Simulation summary

Formula & Space group & Case & Method & Remark & Result & lab value \\
\hline
AlSnZnZr & Pmmm & - & SOGGA & - & average DOS within approximately ±0.2 eV of the Fermi level 0.453 states/eV per atom; mean magnitude of the group velocity on the Fermi surface 5.960 10⁵ m/s & - \\
BaCaMg & I4mm & biaxially strained by +1% in the (110) plane & r2SCAN & - & a-axis length 4.195 angstrom; c-axis lattice parameter 14.64 angstrom; ρ_calc 2.600 g cm⁻³; average nearest-neighbor distance ⟨d_NN⟩ 3.549 angstrom; d_min(Ba–first shell) 3.787 angstrom; first-shell Ba bond distance (max.) 4.365 angstrom & - \\
Cu2HgS2Se2Sn & Fmm2 & - & r2SCAN & - & cell volume per atom 23.0 Å³/atom & - \\
ordered Mg0.25Zn0.75S0.75Se0.25 & Amm2 & - & LDA & - & cell volume per atom 20.4 Å³/atom & - \\
NbNi5 & F-43m & - & PBEsol & - & heat of formation -0.22 eV per atom & - \\
N4RuTiW2 & Pmm2 & - & r2SCAN & - & calculated E_gap 0.00 eV & - \\
YNi2B2C (yttrium nickel borocarbide) & I4/mmm & - & r2SCAN & - & average DOS within approximately ±0.2 eV of the Fermi level 0.494 states/eV per atom; Drude plasma energy ħω_p averaged over directions 4.748 eV; ħω_p,ab 4.879 eV; free-carrier plasma energy in the c direction 4.474 eV; ρ_0λ averaged over transport directions 9.582 10⁻¹⁶ Ω m²; basal-plane resistivity scaling figure of merit (ρ_0λ) 9.102 10⁻¹⁶ Ω m² & plasma energy = 4.25 eV (reflectance and EELS), plasma energy = 4.25 eV (by reflectance and electron energy loss) \\
C4SiTaZr2 & P3m1 & biaxially strained by -1.5% in the (11-20) plane & HSE06 & - & cell volume per atom 14.0 Å³/atom & - \\
MgIr2Al3 & P4/mmm & - & r2SCAN & - & average DOS within approximately ±0.2 eV of the Fermi level 0.273 states/eV per atom; Drude plasma energy ħω_p averaged over directions 5.432 eV; ħω_p,ab 4.987 eV; free-carrier plasma energy in the c direction 6.228 eV; ρ_0λ averaged over transport directions 13.95 10⁻¹⁶ Ω m²; basal-plane resistivity scaling figure of merit (ρ_0λ) 15.82 10⁻¹⁶ Ω m² & - \\
NaLi2Sb & Amm2 & - & SevenNet-0 (machine-learned potential) & - & heat of formation -0.48 eV per atom & - \\
AgAl6CuTi4 & C2/m & - & PBEsol & - & K_0 121 GPa & - \\
Zn2GeSiAs4 & I-42m & - & r2SCAN & - & cell volume per atom 22.0 Å³/atom & - \\
CuPt-ordered Ga0.5Al0.5As & R3m & pressurized to 1 GPa & r2SCAN & - & relative volume variation -1.304 % & - \\
O6Sr3Y2 & I4/mmm & using the Sr3Sc2O6 cell parameters & PBEsol & without LO-TO splitting & highest Γ-point phonon frequency 684 cm⁻¹ & - \\
ordered NaAuBaTe1.5Se0.5 & P1 & - & PBEsol & - & Voigt–Reuss–Hill shear modulus 8.48 GPa; Young's modulus E in the Hill approximation 22.89 GPa; ω_max(Γ) of the simulation cell 223.5 cm⁻¹; energy of mixing ΔE_mix (reference states: NaAuBaSe2 and NaAuBaTe2, both in space group P2/c) 3.287 meV/atom; Poisson's ratio (Hill) 0.350; longitudinal sound velocity v_l (polycrystalline) 2.496 km/s & - \\
CoCuNi2 & P4/mmm & - & HSE06 & - & cell volume per atom 11.2 Å³/atom & - \\
Sc4As3S & Cmmm & +2% biaxial strain in the (001) plane & r2SCAN & - & first-shell Sc bond distance (max.) 2.769 angstrom; ε_zz (z normal to the (001) plane) -1.136 % & - \\
Cu2PbS2Se2Zn & Fmm2 & - & r2SCAN & without LO-TO splitting & highest Γ-point phonon frequency 292 cm⁻¹ & - \\
AgAlC4N4 & P-43m & - & r2SCAN & without LO-TO splitting & highest Γ-point phonon frequency 2280 cm⁻¹ & - \\
Pb2MgSnS4 & P2/m & - & PET-OMAD-S (machine-learned potential) & without LO-TO splitting & highest Γ-point phonon frequency 254 cm⁻¹ & - \\
ordered Al0.25Ga0.75Te0.25Se0.5S0.25 & Pm & - & rVV10 & - & harmonic mean of the directional hole effective masses 0.227 m_e; Voigt–Reuss–Hill shear modulus 15.81 GPa; Young's modulus E in the Hill approximation 40.04 GPa; ω_max(Γ) of the simulation cell 401.1 cm⁻¹; energy of mixing ΔE_mix (reference states: Ga4TeSe2S and Al4TeSe2S, both in space group Pm) 0.802 meV/atom; Poisson's ratio (Hill) 0.266 & - \\
LaCN2Cl & P21/m & - & LDA & - & heat of formation -1.52 eV per atom & - \\
BiMg2N & R-3m & - & PBEsol & - & cell volume per atom 17.5 Å³/atom & - \\
CGe4Sn3 & P3m1 & pressurized to 6 GPa & SevenNet-0 (machine-learned potential) & doubtful: it relaxed to a cell whose proportions differ from the given one's by over 8%; without LO-TO splitting & highest Γ-point phonon frequency 541 cm⁻¹ & - \\